Calculated properties

chalcopyrite LiInTe2 in I-42d (+1.5% biaxial strain in the (001) plane) was studied in HSE06, where its calculated Eg equals 2.10 eV. Experimentally, unstrained LiInTe2 (tetragonal, I-42d) has a band gap of 1.5 eV (direct). In2Cu in P4/mmm (under 20 GPa pressure) was studied in SCAN, where its calculated Eg equals 0.00 eV. Within HSE06, Na2LiS3 in Amm2 (-2% biaxial strain parallel to (001)) is found to have a calculated Eg of 1.53 eV. GeSi9 in Cm was studied in GFN1-xTB (tight binding), where its calculated Eg equals 0.50 eV. SiGe in Imm2 (+1% biaxial strain parallel to (001)) was studied in B3PW91, where its calculated Eg equals 1.10 eV. In experiments on Si0.5Ge0.5 (alloy, amorphous), the optical gap is 1.45 eV (film, hydrogenated a-Si,Ge:H, about 50 at.% Ge, glow discharge, Tauc plot). WMo3S4Se4 in P3m1 was studied in LDA, where its calculated Eg equals 0.26 eV. Bi2SbS3 in P-3m1 (under 0.5 GPa pressure) was studied in WC, where its calculated Eg equals 0.00 eV. Within r²SCAN, Sn3ZnO4 in Pm-3m is found to have a calculated Eg of 0.00 eV. Within PBE+SOC, a two-dimensional crystal of TiSnS4 (constrained to the TiSnSe4 lattice) is found to have a calculated Eg of 0.16 eV. HfSnO4 in Cmmm (uniaxial strain ε = +1% along [100]) was studied in GW (G₀W₀@PBE), where its calculated Eg equals 3.60 eV. MgZnS10 in C2/m (on the lattice of MgCdS10) was studied in LDA, where its calculated Eg equals 0.50 eV. Within PBEsol, AlGa2N3 in Cc is found to have a calculated Eg of 2.47 eV. As measured, AlGa2N3 (alloy, P63mc) has a band gap of 4.09 eV (film, photoluminescence peak). Ti3W9Al4 in C2 was studied in PBEsol, where its calculated Eg equals 0.00 eV. Within LDA, CuBiCl4 in C2/m is found to have a calculated Eg of 0.61 eV. In2PN in R3m was studied in HSE03, where its calculated Eg equals 0.00 eV. Within r²SCAN, W3Ru8Al in R3m (on the lattice of Nb3Ru8Al) is found to have a calculated Eg of 0.00 eV. Rh3Cu3Al2 in R-3m (at 8 GPa) was studied in PBEsol, where its calculated Eg equals 0.00 eV. Within GW (G₀W₀@PBE), Al2PSb in P3m1 is found to have a calculated Eg of 0.80 eV. Fe6CoNi in P4/mmm was studied in WC, where its calculated Eg equals 0.00 eV. Within HSE06@PBE, NaYO2 (sodium yttrium oxide) in I41/amd is found to have a calculated Eg of 5.80 eV. Within PBE, 2H-tungsten diselenide (+1% biaxial strain parallel to (0001)) is found to have a calculated Eg of 0.85 eV. Experimentally, unstrained WSe2 (P63/mmc) has a band gap of 1.2 eV (indirect). A two-dimensional crystal of WMoS4 (-1% equibiaxial in-plane strain) was studied in GLLB-SC, where its calculated Eg equals 2.45 eV. Within vdW-DF-cx, Ge4N4OS in Cm is found to have a calculated Eg of 2.73 eV. Within PBE, V2Te3 in R-3 is found to have a calculated Eg of 0.00 eV.